formula  space group  functional  result  measured
CaI2·2H2O  C2/m  r2SCAN+rVV10  mn* at 13° to the bc-plane normal 0.36 mₑ; conduction-band effective mass along b 0.50 mₑ; electron mass 13° off the c-axis 0.57 mₑ  -
MgAg8Al2  C2/m  DFT-r2SCAN  elastic tensor component C46 1.1 GPa  -
C7H7BO3  Cc  DFT-HSE06  calculated Eg (direct) 3.74 eV; calculated E_gap with SO coupling 3.71 eV  -
Ba5Gd8Co4O21  I4/m  r2SCAN+U  first-neighbor distance r(Co–O) 2.01 Å; first-neighbor distance r(Gd–O) 2.32 Å; first-neighbor distance r(Ba–O) 2.67 Å  -
Y3PtSe2  Fddd  DFT-r2SCAN  total DOS at the Fermi energy calculated with SOC 0.44 per eV per atom  -
CeAl2AmO6  Imm2  r2SCAN+U  calculated Eg 0.00 eV  -
K2TeI6  P21/c  DFT-HSE06  calculated Eg (direct) 2.42 eV; calculated E_gap with SO coupling 1.90 eV; calculated lowest direct energy gap with spin–orbit effects 1.96 eV  optical gap = 1.38 eV (optical)
BaCa2La  R3m  DFT-r2SCAN  interband imaginary permittivity ε″ at 0.5 eV 59; interband imaginary permittivity ε″ at 0.75 eV 32; interband imaginary permittivity ε″ at 1 eV 31; interband imaginary permittivity ε″ at 1.25 eV 24; interband imaginary permittivity ε″ at 1.5 eV 20; interband imaginary permittivity ε″ at 2 eV 14  -